DFT results

r2SCAN+D3(BJ) run on monoclinic ordered CaAl0.5Ga0.5TaO5 (C2) (remark: doubtful: it includes the strain energy of another functional's geometry) finished: enthalpy of formation = -3.1 eV per atom
GGA-PBEsol run on monoclinic In3S6Sc2Y (C2/m) finished: enthalpy of formation = -1.4 eV per atom
GGA-PBEsol run on rhombohedral B6Ge (R-3m) finished: enthalpy of formation = 0.1 eV per atom
GGA-PBEsol run on tetragonal CuRu2Sc3 (P4/mmm) finished: enthalpy of formation = -0.5 eV per atom
r²SCAN run on TaAu (P4/mmm) finished: enthalpy of formation = 0.0 eV per atom
HSE run on BeMgSn2P4 (I-42m) finished: enthalpy of formation = -0.3 eV per atom
rVV10 run on orthorhombic GeIrMo (Imma) (remark: doubtful: it includes the strain energy of another functional's geometry) finished: enthalpy of formation = 0.0 eV per atom
GGA-PBEsol run on monoclinic AlGaInP3 (Cm) finished: enthalpy of formation = -0.4 eV per atom
r2SCAN+D4 run on In2AlGaSe4 (P1) (remark: doubtful: it includes the strain energy of another functional's geometry) finished: enthalpy of formation = -0.6 eV per atom
SOGGA run on rhombohedral Ge11Sn3 (R3m) (remark: doubtful: it includes the strain energy of another functional's geometry) finished: enthalpy of formation = 0.0 eV per atom
GGA-PBEsol run on InAl4P5 (R3m) finished: enthalpy of formation = -0.5 eV per atom
HSE run on tetragonal As2Mn2Zr (I4/mmm) finished: enthalpy of formation = -0.4 eV per atom
HSE run on monoclinic CaSe2 (C2/m) (remark: doubtful: it includes the strain energy of another functional's geometry) finished: enthalpy of formation = -1.3 eV per atom
MS0 run on In2Al2N3As (R3m) finished: enthalpy of formation = -0.5 eV per atom
r²SCAN run on monoclinic AcAs4CsKLaLi4 (Cm) finished: enthalpy of formation = -1.1 eV per atom
r2SCAN+D3(BJ) run on Pb2Ca2IBr7 (Cm) finished: enthalpy of formation = -1.8 eV per atom
vdW-DF3-opt2 run on RbNaCdSnCl6 (R3) finished: enthalpy of formation = -1.5 eV per atom
GGA-PBEsol run on monoclinic Cu10InSn (C2/m) (remark: doubtful: it relaxed to a cell whose proportions differ from the given one's by over 8%) finished: enthalpy of formation = 0.0 eV per atom
LDA run on NaCu4P3 (R-3m) finished: enthalpy of formation = 0.0 eV per atom
rSCAN run on Ag3Sb (Pmmn) (remark: doubtful: it includes the strain energy of another functional's geometry) finished: enthalpy of formation = 0.0 eV per atom; vs measured: formation enthalpy = 1.13 kJ/mol, or 0.002928 eV/atom (powder, EMF of galvanic cells)
GGA-PBEsol run on rhombohedral Ba2RuS6Sr (R-3) (remark: not the ground state) finished: enthalpy of formation = -1.2 eV per atom
HSE run on tetragonal Al2GdPt5 (I4/mmm) finished: enthalpy of formation = -1.2 eV per atom
GGA-PBEsol run on Ti2Au2Cu2InAl (P-4m2) finished: enthalpy of formation = -0.3 eV per atom
r2SCAN+rVV10 run on monoclinic Ca3Cl2IIn3S3 (Cm) finished: enthalpy of formation = -1.7 eV per atom
PET-OMat-S (machine-learned potential) run on orthorhombic Al2Ir2MgNiZr3 (Amm2) finished: enthalpy of formation = -0.7 eV per atom
HSE run on IrSi2 (I4/mcm) finished: enthalpy of formation = -0.5 eV per atom
BEEF-vdW run on tetragonal KTe2Tl (I4/mcm) finished: enthalpy of formation = -0.5 eV per atom
GGA-PBEsol run on tetragonal Al2CdLaZn (I-4m2) finished: enthalpy of formation = -0.4 eV per atom
r²SCAN run on monoclinic nickel diphosphide (C2/c) finished: enthalpy of formation = -0.4 eV per atom; vs measured: formation enthalpy = -129.3 kJ/mol, or -0.4467 eV/atom (298 K, relative to white phosphorus)
vdW-DF-C09 run on tetragonal Cu4W (I4/m) (remark: doubtful: it includes the strain energy of another functional's geometry) finished: enthalpy of formation = 0.4 eV per atom
PET-OMat-S+D3(BJ) (machine-learned potential) run on rhombohedral Ca2Cd2Te5Zn (R3m) finished: enthalpy of formation = -0.7 eV per atom
PBEsol+D4 run on trigonal Ga3Hg3I3Se2Te (P31m) finished: enthalpy of formation = -0.4 eV per atom